Computed values

MnTaSe3 (P21/m), at 4 GPa
functional: r²SCAN+rVV10
remark: doubtful: this method may have relaxed the cell to another structure than the given one
atomic volume: 19.5 Å³/atom

SrCd2As2 (P-3m1)
functional: LDA
lowest optical phonon frequency at Γ (imaginary shown as negative): 62.71 cm-1

LaCu3Al2 (P6/mmm), in the LaAg3Al2 lattice
functional: GGA-PBEsol
average DOS within approximately ±0.2 eV of the Fermi level: 0.545 states/eV per atom

ZnRh7 (Fm-3m)
functional: r²SCAN
atomic volume: 13.7 Å³/atom

C2H3P (Cmc21), at 3 GPa
functional: rVV10
calculated bandgap energy: 2.58 eV

CaMnAsH (P4/nmm), at 10 GPa
functional: LDA
total magnetic moment per atom: 0.37 μB per atom

Li2LaRuO6 (Fm-3m)
functional: MACE-MPA-0 (machine-learned potential)
E_f: -1.65 eV atom⁻¹

Pb5SSe2Te2 (R-3m), R-3m atomic arrangement with 29% mixed pairs
functional: GFN1-xTB (tight binding)
atomic volume: 26.9 Å³/atom

Sb2Te2Se (Immm)
functional: MACE-MPA-0 (machine-learned potential)
remark: without LO-TO splitting
top zone-centre optical mode: 147 cm-1
experiment: Sb2Te2Se (rhombohedral tetradymite-type, R-3m): highest zone-centre phonon 168 cm⁻¹ (300 K, polarised micro-Raman)

Ni7PdIn4 (P-6m2)
functional: r²SCAN
E_f: -0.05 eV atom⁻¹

CsCN (R3m)
functional: BEEF-vdW
hole effective mass (harmonic mean over directions): 2.490 mₑ

Li2SiSe3 (Cc)
functional: HSE06
remark: doubtful
electron effective mass: 0.98 mₑ

FePt2Ga (I4/mmm)
functional: GGA-PBEsol
average DOS within approximately ±0.2 eV of the Fermi level: 0.812 states/eV per atom
avg. Fermi velocity vF: 2.972 10⁵ m/s
spin polarisation near the Fermi level: -69.57 %
VRH shear modulus G: 71.94 GPa
VRH-averaged elastic modulus E: 194.5 GPa
C11: 290.8 GPa

MnCo2Ga3 (P4/mmm)
functional: SevenNet-0 (machine-learned potential)
remark: doubtful: it relaxed to a cell whose proportions differ from the given one's by over 8%
VRH shear modulus G: 49.03 GPa
VRH-averaged elastic modulus E: 129.7 GPa
C11: 167.9 GPa
C12: 111.9 GPa
C13: 110.2 GPa
C33: 123.3 GPa

MgCo4Ga3 (P4/mmm)
functional: GGA-PBEsol
E_f: -0.27 eV atom⁻¹

β-GaSe (P63/mmc), +1% uniaxial strain along [0001], other dimensions held
functional: r²SCAN+D3(BJ)
absorption edge at α = 10 μm⁻¹: 3.159 eV
reflectance (589 nm): 24.49 %
589 nm refractive index: 2.958
589 nm extinction coefficient: 0.046
193 nm refractive index: 1.853
193 nm extinction coefficient: 2.014
experiment: unstrained GaSe (phase not stated): refractive index 2.75 (single crystal, at 1547 nm)